First-principles data

DFT (r2SCAN) predicts that magnesium sesquicarbide (Mg<sub>2</sub>C<sub>3</sub>) (Pnnm) (-3.6% (001) biaxial strain, out-of-plane dimension fixed) has a calculated E<sub>g</sub>^dir of 3.299 eV.
SOGGA predicts that SnScMg<sub>2</sub> (P4/mmm) has a Debye temperature Θ<sub>D</sub> from the average sound velocity of 395.9 K.
DFT (PBEsol) gives Zn<sub>3</sub>PdBa (I4mm) an E<sub>f</sub> of -0.32 eV/atom.
PET-OMat-S (machine-learned potential) predicts that Nb<sub>2</sub>HfO<sub>4</sub> (I4<sub>1</sub>/amd) (using the HfV<sub>2</sub>O<sub>4</sub> cell parameters) (remark: doubtful: this method may have relaxed the cell to another structure than the given one) has a lowest ω<sub>opt</sub>(Γ) (< 0 if imaginary) of -259.6 cm-1.
Measurements on BiNbO4 (phase not stated) find a density of 7.297 g/cm³ (from XRD lattice parameters). DFT (r2SCAN) predicts that bismuth niobate (BiNbO<sub>4</sub>) (P2/c) has an a of 5.259 Å, a cell parameter along the b axis of 5.639 Å, a length of lattice vector c of 5.379 Å, a density of 7.662 g/cm3, a mean distance to the closest neighbouring atom of 1.995 Å and an interaxial angle β in the conventional cell of 96.10 deg.
hybrid DFT (HSE06) predicts that Au<sub>2</sub>BaSiTe<sub>3</sub>Se (P1) (-0.8% uniaxial deformation along [100]) has an a of 6.969 Å, a cell parameter along the b axis of 7.124 Å, a length of lattice vector c of 6.984 Å, a density of 6.491 g/cm3, a mean distance to the closest neighbouring atom of 2.578 Å and a shortest Te nearest-neighbour distance of 2.525 Å.
DFT (r2SCAN) predicts that Te<sub>3</sub>SeO<sub>8</sub> (C2) (4 GPa) has a lowest ω<sub>opt</sub>(Γ) (< 0 if imaginary) of 61.86 cm-1.
Measurements on unstrained InN (P63mc) find a volume of 15.39 Å³/atom (diffraction). hybrid DFT (HSE06) predicts that B1 indium nitride (+1% uniaxial deformation along [111]) has a mean atomic volume of 12.5 Å^3/atom.
DFT (PBEsol) predicts that tungsten digermanide (WGe<sub>2</sub>) (I4/mmm) (-1% equibiaxial strain in (001)) has a mean atomic volume of 14.7 Å^3/atom.
DFT (r2SCAN) gives RhAgRb<sub>2</sub>H<sub>6</sub> (P-3m1) a hole effective mass (harmonic mean over directions) of 1.419 m₀.
MACE-MPA-0 (machine-learned potential) gives IrB (P63/mmc) a mean atomic volume of 10.7 Å^3/atom.
hybrid DFT (HSE06) predicts that AlGa<sub>3</sub>NSbAs<sub>2</sub> (Pm) has a mean atomic volume of 20.6 Å^3/atom.
DFT (r2SCAN) predicts that wurtzite aluminum nitride (-1.6% equibiaxial strain in (11-20)) has an E<sub>strained</sub> − E<sub>unstrained</sub> of 7.382 meV atom⁻¹ and a half-trace of the in-plane stress tensor (compression negative) of -6.855 GPa.
TASK predicts that Zn<sub>2</sub>Hg<sub>2</sub>CaSe<sub>5</sub> (I-4m2) has a CBM effective mass of 0.17 m₀.
DFT (r2SCAN) gives BiCa<sub>2</sub>K<sub>2</sub>As (P4mm) (-0.75% equibiaxial strain in (001)) a strain perpendicular to the (001) plane of 0.617 %.
DFT (PBEsol) gives Ti<sub>2</sub>CaSrO<sub>6</sub> (Imm2) (remark: doubtful: the cell and its end members may not have kept one structure) a mixing energy relative to CaTiO<sub>3</sub> and SrTiO<sub>3</sub> in the Imma structure of 8.212 meV atom⁻¹.
hybrid DFT (HSE06) predicts that CuRuWNb (Pmm2) has a near-Fermi-level density of states (DOS, window half-width ≈ 0.2 eV) of 0.593 states/eV per atom and an average v<sub>F</sub> of 4.184 10⁵ m/s.
vdW-DF-C09 predicts that Na<sub>4</sub>H<sub>2</sub>O<sub>2</sub>BrCl (Pm) has an E<sub>f</sub> of -1.67 eV/atom.
DFT (PBEsol) gives Al<sub>4</sub>InPAs<sub>4</sub> (R3m) (-0.75% uniaxial deformation along [0001]) (remark: without LO-TO splitting) an ω<sub>max</sub>(Γ) of 431 cm-1.
hybrid DFT (HSE06) predicts that B<sub>3</sub>As<sub>2</sub>Sb (I-4m2) (+2.25% shear deformation between [001] and [110]) has a calculated E<sub>g</sub>^dir of 1.522 eV.
DFT (PBEsol) predicts that gallium antimonide (GaSb) (Fm-3m) has a mean atomic volume of 23.1 Å^3/atom.
OFR2 predicts that Ge<sub>2</sub>As<sub>2</sub>S<sub>2</sub>Te<sub>3</sub> (R3m) has a CBM effective mass of 0.18 m₀.
PET-OMAD-S (machine-learned potential) predicts that Hf<sub>4</sub>Sc (I4/m) has a mean atomic volume of 21.7 Å^3/atom.
DFT (PBEsol) gives MnNi2Al3 (P4/mmm) a lowest ω<sub>opt</sub>(Γ) (< 0 if imaginary) of 145.2 cm-1.